formula  symmetry  system  method  remark  EA [eV]  measured
indium gallium sulfide (InGaS2)  Pmn21  (100) surface, slab thickness = 3.8 Å  HSE06@PBE  -  4.20  -
indium(II) selenide (InSe)  R3m  isolated sheet, 1 monolayer  LDA  -  4.46  InSe (layered, R3m): electron affinity 4.45 eV (few layers)
sodium lutetium sulfide (NaLuS2)  R-3m  (11-20) surface, slab thickness = 3.9 Å  r2SCAN  -  2.43  -
LiSiNO  Pca21  (100) surface, 7.9 Å film  PBE  -  2.48  -
HT-clinoenstatite magnesium metasilicate  -  (001) surface, slab thickness = 9.8 Å  LDA  -  3.50  -
rhombohedral moly disulfide  -  isolated sheet, 2-layer-thick film  rSCAN  doubtful  4.53  MoS2 (P63/mmc): electron affinity 4 eV
Pb4S3Se  R-3m  (10-10) surface, 3.6 Å film  PBEsol  -  3.74  -
lanthanum yttrium oxide (LaY3O6)  Cm  (010) surface, slab thickness = 5.5 Å  PBE  -  1.36  -